First-principles data

[PBEsol] LaCo (P63/mmc): calculated energy gap = 0.00 eV
[SCAN] orthorhombic ordered TaAs0.5P0.5 (No. 44), 1/1 superlattice: calculated energy gap = 0.00 eV
[r2SCAN] Hf2Ta2InGa (P2/m), 1 + 1 superlattice: calculated energy gap = 0.00 eV
[rSCAN] monoclinic Ag1 H4 Li3 S2 Se2 (No. 3), 2/2 superlattice: calculated energy gap = 2.91 eV
[HSE06] monoclinic Cu1 In1 Pd3 (No. 15): calculated energy gap = 0.00 eV
[r²SCAN+rVV10] L12 Pt3Ga: calculated energy gap = 0.00 eV
[r²SCAN+rVV10] rhombohedral tungsten(IV) selenide (WSe2) (No. 166): calculated energy gap = 0.00 eV; vs expt.: WSe2 (2H, P63/mmc): band gap = 1.2 eV (bulk, indirect)
[TPSS] trigonal Ag1 Cd1 Na1 Se2 (No. 156) (remark: doubtful: the gap is so narrow that the bands may be crossed or inverted): calculated energy gap = 0.02 eV
[HSE12] hexagonal Ag1 In2 Ni1 (No. 187): calculated energy gap = 0.00 eV
[HSE03] BaAlSnH (P3m1): calculated energy gap = 0.97 eV
[sX-LDA] KAlSb (C2/m): calculated energy gap = 0.58 eV
[M06] rhombohedral Al1 Ga1 In2 Se6 (No. 160), 1/1 superlattice: calculated energy gap = 2.05 eV
[DD-PBE0] tetragonal ordered ZnSe0.5S0.5 (No. 115), 2/2 superlattice: calculated energy gap = 2.75 eV
[HSEsol] tetragonal Fe1 Ga1 Mn1 Ni4 Si1 (No. 99), 2/2 superlattice: calculated energy gap = 0.00 eV
[HSE06] Ta2NbW3 (R-3m): calculated energy gap = 0.00 eV
[rev-vdW-DF2] Po3AsP (P2/m), 1 + 1 superlattice: calculated energy gap = 0.00 eV
[PBEsol] tetragonal In1 Mg2 Pt3 (No. 123): calculated energy gap = 0.00 eV
[rev-vdW-DF2] monoclinic Hf1 Si4 Ti1 Zr2 (No. 4), 2/2 superlattice: calculated energy gap = 0.00 eV
[WC] tetragonal N1 Y3 Zn1 (No. 123): calculated energy gap = 0.00 eV
[HSE06] rhombohedral Cu2 Pd3 (No. 166): calculated energy gap = 0.00 eV
[PBEsol] Os4Ga (I4/m): calculated energy gap = 0.00 eV
[GW (G0W0@PBEsol)] hexagonal close-packed elemental tin: calculated energy gap = 0.00 eV; vs expt.: Sn (α, Fd-3m): band gap = 0.0 eV (300 K)
[r2SCAN] NiSnBiSb (Pm), 1 + 1 superlattice: calculated energy gap = 0.00 eV
[r²SCAN+SOC] rhombohedral Na1 Sm1 Te2 (No. 166): calculated energy gap = 0.00 eV
[r²SCAN-L] orthorhombic Al1 Hf1 Zr1 (No. 38), 1/1 superlattice: calculated energy gap = 0.00 eV
[r2SCAN] tetragonal B1 C1 Cr4 (No. 127), 2/2 superlattice: calculated energy gap = 0.00 eV
[HSE06] monoclinic Mn1 Pt1 Se4 (No. 12): calculated energy gap = 0.00 eV
[HSE06] orthorhombic tin antimonide (SnSb) (No. 53), 4/4 superlattice: calculated energy gap = 0.00 eV; vs expt.: SnSb (alloy, R-3m): band gap = 0 eV (metallic, no gap)
[HSE06] trigonal C1 Nb1 Zr1 (No. 164), 4/4 superlattice: calculated energy gap = 0.00 eV
[vdW-DF-C09] tetragonal Al1 Ni1 Pd1 (No. 127), 1/1 superlattice: calculated energy gap = 0.00 eV
[r2SCAN] Heusler FeCo2Ge: calculated energy gap = 0.00 eV
[optB88-vdW] hexagonal Cu2 Lu1 Sc1 Si2 (No. 187), 2/2 superlattice: calculated energy gap = 0.00 eV